BeCdSn₂P₄(1 0 0) (I4̄), 5.7 Å thick film; DFT (r2SCAN); average nearest-neighbor distance 2.293 Å; film thickness measured between the outermost atomic centers 5.228 Å; minimum nearest-neighbour distance 2.080 Å
VMoO₅ (vanadyl molybdate) (P4/n), N_O (1-fold site), with 10% nitrogen; DFT (r2SCAN) (remark: doubtful: the cell's symmetry or starting geometry may have kept it from a lower structure); a 6.681 Å; cell length c 4.285 Å; volume change per atom 3.836 %
CuAl₇ (C2/m), neutral Va_Al (site 3 of 4), supercell of 24 atoms; DFT (PBEsol); N(E) within ~0.4 eV of EF 0.413 states/eV per atom
Janus SnSSe (P3m1), sheet, 2-layer stack; PBE+D3(BJ); average nearest-neighbor distance 2.642 Å; z_max − z_min of the atomic positions 9.001 Å; mean spacing of neighbouring layers 5.922 Å
RhPt (R3̄m), neutral Rh_Pt, Rh-rich limit, 32-atom supercell; DFT (r2SCAN); formation energy E_f -0.08 eV
rhombohedral ZnIn2S4 (R3m), Sn substituting for In (6-fold site), 12.5% Sn; PBE+D3(BJ) (remark: doubtful: the moment doesn't fit the electron count, so bands are partly filled on this k-mesh); total spin moment ms of the cell 0.608 Bohr magnetons; maximum spin magnetic moment on a single atom 0.142 Bohr magnetons
PbSnTe2 (R-3m), neutral Sn-on-Te antisite, 28-atom cell; DFT (PBEsol); mean radial displacement of the defect's first coordination shell (positive outward) -0.117 Å; largest host-atom relaxation distance 0.157 Å
Nb₆BiSb (Pm3̄); PET-OMat-S (machine-learned potential); aggregate shear-wave velocity VS 2.132 km s⁻¹; θD from the mean sound velocity 267.1 K
In2GaN3 (P3m1), (11-20) surface, 3.4 Å film; DFT (PBEsol); surface energy 1.18 J m-2
TlGaSSe, neutral S_Se in a sheet, supercell of 36 atoms; DFT (PBE); z_max − z_min of the atomic positions 5.127 Å; mean radial displacement of the defect's first coordination shell (positive outward) -0.001 Å; largest host-atom relaxation distance 0.018 Å
Hf₃Ge₃N₈ (R3), C_N (next to 3 Ge), 1 out of 16; r²SCAN+rVV10; total spin moment ms of the cell 1 Bohr magnetons; maximum spin magnetic moment on a single atom 0.436 Bohr magnetons
MoReSe₄ (Cm); PBE+D3(BJ); a 12.94 Å; lattice constant b 3.229 Å; cell length c 5.683 Å; mass per unit volume 8.464 g cm⁻³; average nearest-neighbor distance 2.511 Å; conventional unit cell angle β 98.77 degrees
B2 IrAl (Pm3̄m); PET-OMAD-S (machine-learned potential); highest Γ-point phonon frequency of the simulation cell 337.7 cm-1
Sn3SiGe2O12 (P2); DFT (PBE); V/N 17.0 A^3/atom
orthorhombic platinum monosilicide(0 1 0), 7.3 Å thick film; RPBE; N(E) within ~0.2 eV of EF 0.398 states/eV per atom
ordered ZnS₀.₅Se₀.₅(0 1 0) (Pmc2₁), 13.7 Å thick film; HSE06@PBE; ionization potential 6.41 eV
ZrSnTe4 (P-3m1), Ga substituting for Sn, 1 in 4; PBE+D3(BJ); a 3.960 Å; cell length c 12.95 Å; average distance from the dopant site to its 6 nearest neighbors 2.819 Å; volume change per atom -1.953 %
PbSe (Cmcm); rev-vdW-DF2; V/N 28.7 A^3/atom [expt.: PbSe (Fm-3m): volume 28.71 Å³/atom (diffraction)]
Ga4Se3S (P3m1), As substituting for Se (site 2 of 3), 1 in 12; PBE+D3(BJ) (remark: doubtful: the moment doesn't fit the electron count, so bands are partly filled on this k-mesh); total spin moment ms of the cell 0.555 Bohr magnetons; maximum spin magnetic moment on a single atom 0.043 Bohr magnetons
ScIn₃O₆ (R3); DFT (PBEsol); elastic stiffness c44 65.45 GPa; ν (Hill average) 0.328; polycrystalline P-wave velocity 6.339 km s⁻¹; aggregate shear-wave velocity VS 3.206 km s⁻¹; θD from the mean sound velocity 461.6 K
B1 caesium chloride(0 0 1), 3.5 Å thick film; DFT-LDA (remark: doubtful: it includes the strain energy of another functional's geometry); surface energy 0.22 J m-2
TiGeO4 (C2/c), Zr substituting for Ti, 1 in 4; DFT (r2SCAN); a 6.708 Å; lattice constant b 10.38 Å; cell length c 4.745 Å; average distance from the dopant site to its 8 nearest neighbors 2.187 Å; volume change per atom 2.662 %
PtPI (P3m1), sheet, layer number N = 1; PBE+D3(BJ) (remark: doubtful); conduction band minimum below the vacuum level 3.82 eV
Bi2Sb2S3Te3, sheet; DFT (PBEsol); ionization potential 5.45 eV
TiSiO₄ (titanium orthosilicate) (Imm2), (1 1 0) slab, 14.6 Å thick film; hybrid DFT (HSE06); ionization potential 7.12 eV
ZnSnO₃ (zinc tin trioxide) (C2/m); DFT (r2SCAN) (remark: doubtful: it includes the strain energy of another functional's geometry); formation energy from the elements -1.68 eV/atom
2H-tin(IV) sulfide, sheet, 4-layer stack; PBEsol+D3(BJ); theoretical lowest direct band-gap energy E_dir 1.615 eV [expt.: bulk SnS2 (CdI2 type (C6), P-3m1): smallest direct gap 2.88 eV (direct transition, optical absorption)]
wurtzite aluminium nitride(101̄0) (P6₃mc), 13.5 Å thick film; PBE+D3(BJ) (remark: doubtful: it includes the strain energy of another functional's geometry); surface energy 2.59 J m-2
hexagonal La2O2S (P-3m1), (11-20) surface, 4.1 Å film; optB86b-vdW; ionization potential 4.77 eV
ordered ZnS₀.₇₅Te₀.₂₅ (Amm2); DFT-LDA; formation energy from the elements -0.75 eV/atom
RbCdBr₃ (rubidium cadmium tribromide) (Pm3̄m); DFT (PBEsol); CBM effective mass 0.15 m_e
Cs₄Si₂As₃P (Cm); PBE+D3(BJ) (remark: doubtful: it includes the strain energy of another functional's geometry); formation energy from the elements -0.45 eV/atom